DFT results

formula; space group; system; method; remark; result; experimental value
HfMoSn2S8; C2/m; -; PBEsol; -; formation energy -0.70 eV/atom; -
Al4PtCo3; Pmmm; -; PBEsol; -; bulk modulus K 195 GPa; -
O; P42/mnm; at 1.5 GPa; rVV10; -; "hole effective mass mh* harmonically averaged over directions 4.973 m_0; highest spin magnetic moment among all atomic sites 0.811 μ_B"; -
Al5In3P6As2; R3m; at the lattice parameters of In3Ga5P6As2; r2SCAN; -; calculated Eg^dir 1.446 eV; -
Si3Ge5; R3m; under biaxial strain of +1.5% in the (0001) plane; MACE-MPA-0 (machine-learned potential); -; atomic volume 22.7 Å³ per atom; -
HfSn2Ge3Se12; P1; -; PBEsol; -; atomic volume 28.1 Å³ per atom; -
NiRh4Mo3; Cmm2; -; PET-OMat-S (machine-learned potential); -; lowest optical phonon frequency at Γ (imaginary shown as negative) 92.73 cm-1; -
Ga3Co4Ge; R-3m; -; HSE06; doubtful; atomic volume 11.8 Å³ per atom; -
CaGeTe2; P4/mmm; -; PBEsol; doubtful; hole effective mass mh* harmonically averaged over directions 0.120 m_0; -
CuPtF4; Immm; -; WC; doubtful: the smearing may have much effect on the result; highest spin magnetic moment among all atomic sites 0.000 μ_B; -
Al4Ga2LuP7; Imm2; under an applied pressure of 2 GPa; r2SCAN; -; "unit cell dimension a 3.883 Å; b-axis lattice constant 3.885 Å; length of lattice vector c 39.09 Å; density ρ 3.600 g/cm3; average nearest-neighbour interatomic distance 2.375 Å; minimum distance from Ga to its nearest neighbors 2.358 Å"; -
Al2In3N2P3; R3m; under biaxial strain of -3% in the (0001) plane; PET-MAD-S 1.6 (machine-learned potential); -; atomic volume 18.4 Å³ per atom; -
platinum diselenide; R-3m; -; LDA; -; "DOS within ~0.2 eV of EF 0.115 states/eV per atom; shear modulus (VRH average) 22.51 GPa; Hill-averaged Young's modulus 59.38 GPa; elastic constant C11 142.0 GPa; elastic constant C12 58.74 GPa"; -
CoZrHfSi2; C2/m; -; r2SCAN; -; formation energy -0.88 eV/atom; -
HfCo2Si2; I4/mmm; under uniaxial strain of +3% in the [110] direction, other dimensions fixed; vdW-DF; -; calculated band gap 0.00 eV; -
FeMn5Pt6; C2/m; -; PBEsol; doubtful; magnetic moment 1.18 μB per atom; -
Zr2Sn2S7Se; P3m1; -; LDA; doubtful: it includes the strain energy of another functional's geometry; formation energy -1.05 eV/atom; -
Cu2AgCo9; P-1; P-1 ordering, 50% unlike pairs; HSE06; -; "DOS within ~0.4 eV of EF 0.289 states/eV per atom; electron spin polarization in an energy window around EF -28.23 %; highest spin magnetic moment among all atomic sites 2.108 μ_B"; -
SnAlNb6C2; Fm-3m; -; r2SCAN; -; atomic volume 16.1 Å³ per atom; -
BiGaIr2Nb2; I-42d; at the lattice parameters of Nb2Co2GaBi; PBEsol; -; calculated band gap 0.37 eV; -
TaMnCoAl; F-43m; +2.4% biaxial strain in the (110) plane; r2SCAN; -; atomic volume 13.2 Å³ per atom; -
Ba2SnTiO6; Fm-3m; -4.5% uniaxial strain along [110]; PBEsol; -; calculated Eg^dir 3.022 eV; -
Pt3Fe8Mn; Pmmm; -; PBEsol; not the ground state; atomic volume 12.4 Å³ per atom; -
Fe2NbSr3S9; P-3m1; -; PBEsol+SOC; -; "DOS within ~0.4 eV of EF 0.570 states/eV per atom; highest spin magnetic moment among all atomic sites 2.507 μ_B; highest atom-resolved orbital moment mL in absolute value 0.062 μ_B"; -
Ga3Pd2RhSc3; P-62m; -; PBEsol; -; atomic volume 16.5 Å³ per atom; -
In2Ni2LaMg; P-3m1; -; MACE-MPA-0 (machine-learned potential); -; formation energy -0.30 eV/atom; -
manganese telluride; F-43m; -; PBEsol; not the ground state; atomic volume 30.3 Å³ per atom; MnTe (P63/mmc): volume 24.89 Å³/atom (diffraction)
NiRu2Si2; P3m1; -; r2SCAN; doubtful: it includes the strain energy of another functional's geometry; formation energy 0.03 eV/atom; -
LiAu3La4; Pmm2; at the lattice parameters of La4Au3Zn; r2SCAN; -; DOS within ~0.2 eV of EF 0.847 states/eV per atom; -
Fe5ZrSc4; P4/mmm; -; LDA; -; formation energy -0.17 eV/atom; -
CrW2TiN4; P3m1; P3m1 ordering, 4% unlike pairs; PBEsol; -; formation energy -0.77 eV/atom; -
InGa4N3Bi2; R3m; -; r2SCAN; -; atomic volume 18.6 Å³ per atom; -